Simulation summary

Compound & Symmetry & System & Functional & Remark & Result & lab value \\
\hline
Ba(OH)I & Pnma & - & HSE & - & computed E$_{g}$ 5.17 eV & - \\
orthorhombic Ho$_{3}$O$_{4}$I & Cmcm, no. 63 & - & r2SCAN, of the electrons alone, at long wavelengths & - & birefringence 0.027; real part of the refractive index 2.049 & - \\
monoclinic La$_{5}$Ag$_{2}$ & C2/c, no. 15 & treated as non-magnetic & r²SCAN & - & V/N 33.1 Å3/atom & - \\
rhombohedral K$_{4}$ZnF$_{6}$ & R$\bar{3}$c, no. 167 & - & AMSET without the carriers' screening of phonons (r2SCAN's bands fitted to HSE06's, with spin-orbit coupling) & - & polar optical phonon (POP) fraction of intrinsic electron scattering at 600 K 99 %; best-to-worst-axis S²σ ratio at 600 K from AMSET, at the electron concentration that maximizes the best-axis S²σ 1.0; AMSET power factor at 600 K and optimal electron doping along the most favourable axis 0.9 μW/(cm K²); AMSET n-type conductivity at 600 K for n = 10¹⁹ cm⁻³ 6 S/cm; μ$_{n}$ from AMSET at 600 K and 10¹⁹ electrons/cm³ 3 cm2/V·s & - \\
rhombohedral In$_{3}$Se$_{4}$ & R$\bar{3}$m, no. 166 & - & GGA-PBEsol & - & 300 K nanowire resistivity for a square cross section 8 nm on a side 65.6 μΩ cm & - \\
monoclinic RbThF$_{5}$ & P2$_{1}$/c, no. 14 & - & PBE0 & - & total magnetic moment per atom 0.00 μB/atom & - \\
scheelite-type AgTcO$_{4}$ & I4$_{1}$/a, no. 88 & - & r²SCAN & - & electronic contribution to the dielectric constant 5.12; lowest optical phonon frequency ω$_{opt}$(Γ) 69 cm-1; highest phonon frequency at Γ with the non-analytical term correction 916 cm-1 & - \\
orthorhombic GaAl$_{2}$P$_{3}$ & Imm2, no. 44 & temperature: 300, grain: 20 & Boltzmann equation in the hybrid HSE06 & - & HSE06-BTE ⟨κ$_{l}$⟩ at 300 K 46.22 W/m·K; LTC in the most thermally resistive direction at 300 K from the phonon Boltzmann equation at the HSE06 level 40.73 W/m·K; anisotropy factor κ$_{lat}$(max)/κ$_{lat}$(min) at T = 300 K from the BTE with the HSE06 hybrid functional 1.36; mean ratio of phonon linewidth to phonon frequency at 300 K from the Boltzmann equation with HSE06 force constants 0.41 %; proportion of lattice thermal conductivity due to interband phonon tunnelling at 300 K (Boltzmann transport, HSE06) 0.21 %; isotropically averaged κ$_{ph}$ for 20 nm grains at 300 K at the HSE06 level 6.65 W/m·K & - \\
orthorhombic Ba$_{3}$Rh$_{3}$Tl & Cmcm, no. 63 & - & r²SCAN & - & V/N 27.6 Å3/atom & - \\
monoclinic CaVSi$_{2}$O$_{6}$ & C2/c, no. 15 & - & r2SCAN+U & - & total magnetic moment per atom 0.00 μB/atom & - \\
monoclinic TiS$_{3}$ & P2$_{1}$/m, no. 11 & - & r2SCAN+D4 & - & total magnetic moment per atom 0.00 μB/atom & - \\
high-temperature hexagonal BaAl$_{2}$O$_{4}$ & - & - & HSE & - & computed E$_{g}$ 5.64 eV & BaAl2O4 (P63): band gap = 5.8 eV (approximate) \\
hexagonal antiperovskite Ba$_{3}$BiN & - & - & r2SCAN+rVV10 & - & formation enthalpy -1.09 eV per atom & - \\
cubic Cu$_{7}$Al & Fm$\bar{3}$m, no. 225 & - & r²SCAN & - & median-to-maximum ratio of the plasma frequencies along the three principal axes 1; solar absorptivity of a planar surface 21 %; luminous transmittance in daylight (200 nm film) 0.00 %; quasi-static Q$_{LSPR}$ (−ε$_{1}$/ε$_{2}$) at 555 nm 0.94; reflectivity at 555 nm 65 %; difference in reflectivity between polarization directions at a wavelength of 555 nm 0 points & - \\
cubic Mo$_{3}$Pd & Pm$\bar{3}$n, no. 223 & - & r²SCAN & - & degree of current spin polarization (negative when minority-spin dominated) 0.00 %; lowest Drude plasma frequency in any crystal direction 4.94 eV; free-carrier plasma frequency along the direction where it is highest 4.94 eV; ρλ 8.9 10⁻¹⁶ Ω m²; best-axis ρλ product 8.9 10⁻¹⁶ Ω m²; worst-axis ρλ product 8.9 10⁻¹⁶ Ω m² & - \\
monoclinic RuIr$_{2}$Te$_{6}$ & C2/m, no. 12 & - & HSE & - & formation enthalpy -0.31 eV per atom & - \\
rhombohedral Na$_{4}$Cu$_{3}$FeO$_{8}$ & R$\bar{3}$m, no. 166 & - & r2SCAN+U & - & computed Kane energy at the minimum direct band gap 0.00 eV; computed absorption onset relative to the band gap 0.66 eV; birefringence at a wavelength of 589 nm 0.285; refractive index n (λ = 589 nm) 3.30 & - \\
orthorhombic ordered Ta$_{0.5}$Nb$_{0.5}$CuAl(013) & Amm2, no. 38 & - & r²SCAN & - & surface energy γ 2.31 J/m² & - \\
tetragonal BaInAlTe$_{4}$ & P4/nbm, no. 125 & - & r²SCAN & - & lattice thermal conductivity along the most conductive direction at 300 K (BTE, r2SCAN) 2.17 W/m·K; lattice thermal conductivity enhancement on isotopic purification at 300 K (r2SCAN) 0.91 % & - \\
trigonal K$_{2}$BaBi$_{3}$O$_{9}$(01$\bar{1}$2) & P$\bar{3}$m1, no. 164 & - & r²SCAN & - & surface energy γ 0.86 J/m² & - \\
tetragonal CaAg$_{2}$GeS$_{4}$ & P$\bar{4}$2m, no. 111 & - & Boltzmann equation in r2SCAN & - & fractional contribution of intermode tunnelling to κ$_{ph}$ at T = 300 K from the phonon Boltzmann equation in r2SCAN 26.80 %; ratio of maximum to minimum directional lattice thermal conductivity at 300 K from the Boltzmann transport equation with the r2SCAN functional 1.36; lattice thermal conductivity along the least conductive direction at 300 K (BTE, r2SCAN) 0.58 W/m·K; mean relative spectral width of the phonon modes at 300 K from Boltzmann transport theory at the r²SCAN level 6.60 %; Tr(κ$_{L}$)/3 at 300 K from DFT (r2SCAN) and the Boltzmann transport equation 0.72 W/m·K & - \\
orthorhombic Sc$_{2}$HfO$_{5}$ & Cmcm, no. 63 & - & r²SCAN & - & shear elastic modulus 69 GPa; E 182 GPa & - \\
orthorhombic Sb$_{2}$Te$_{3}$ & Pnma, no. 62 & - & r2SCAN+rVV10 & - & shear elastic modulus 9 GPa; E 23 GPa & Sb2Te3 (R-3m): shear modulus = 18 GPa (polycrystal, 300 K, resonant ultrasound), Young's modulus = 45 GPa (polycrystal, 300 K, resonant ultrasound) \\
orthorhombic LaCu$_{3}$Al$_{2}$(010) & Cmmm, no. 65 & - & r²SCAN & - & surface energy γ 1.38 J/m² & - \\
orthorhombic Bi$_{2}$SiO$_{5}$ & Cmc2$_{1}$, no. 36 & temperature: 300, mass of: Si, mass: 72.6 & Boltzmann equation in r2SCAN, with Si's mass set to 72.6 & - & share of κ$_{lat}$ due to interband phonon tunnelling at 300 K (r2SCAN, Boltzmann equation, mass substitution on one element) 23.86 %; four-phonon scattering fraction for heat-carrying modes at 300 K from the Boltzmann transport equation with r2SCAN and an altered atomic mass for one element 20.2 %; Λ$_{50}$ at 300 K (phonon BTE, r2SCAN, mass of one element changed) 3.9 nm; κ$_{L}$ along a at 300 K (BTE, r2SCAN, one element's mass modified) 1.13 W/m·K; κ$_{L}$ along b at 300 K (r2SCAN, phonon BTE, modified mass for one element) 1.61 W/m·K; c-axis lattice thermal conductivity at 300 K from the Boltzmann transport equation in r2SCAN with the atomic mass of one element altered 2.84 W/m·K & - \\
monoclinic LaSbS$_{3}$ & P2$_{1}$/c, no. 14 & - & r²SCAN & - & ε$_{∞}$ (r2SCAN) 7.05 & - \\
monoclinic Ag$_{2}$CdSiTeSe$_{3}$ & Cm, no. 8 & - & HSE06 with independent particles & - & electronic dielectric constant ε$_{∞}$ (HSE06, IPA) 6.75; optical absorption coefficient at 248 nm (HSE06 bands) 71.48 per μm & - \\
Tm2SnTe & R-3m & temperature: 300 & Boltzmann equation in r2SCAN+rVV10 & without scattering by electrons; metallic, and in good metals electrons carry most of the heat; the lattice part leaves out scattering by electrons, so may be too high & direction-averaged lattice thermal conductivity κ$_{L}$ at 300 K from dispersion-corrected r2SCAN 9.6 W/m·K; lattice thermal conductivity along the least conductive direction at 300 K (BTE, r2SCAN) 9.45 W/m·K; ratio of maximum to minimum directional lattice thermal conductivity at 300 K from the Boltzmann transport equation with the r2SCAN functional 1.02 & - \\
cubic antiperovskite Ca$_{3}$SbN & - & - & r²SCAN & - & shear elastic modulus 54 GPa; E 126 GPa & - \\
MgSiF6 & R-3 & - & r²SCAN & - & total magnetic moment per atom 0.00 μB/atom & - \\
orthorhombic K$_{5}$AsS$_{4}$Br$_{2}$ & Amm2, no. 38 & - & r2SCAN+rVV10 & - & total magnetic moment per atom 0.00 μB/atom & - \\
1T-SnSe$_{2}$ & - & temperature: 600, carriers: holes, doping: 19 & r²SCAN & - & fraction of hole scattering due to polar phonons in the pure crystal at 600 K 83 %; intrinsic hole–polar-phonon scattering rate at 600 K 166.9 per ps; AMSET electrical conductivity at 600 K for a hole concentration of 10¹⁹ cm⁻³ 17 S/cm; DP constant for holes 2.8 eV; clamped-ion permittivity ε$_{∞}$ used for AMSET transport calculations 9.2 & - \\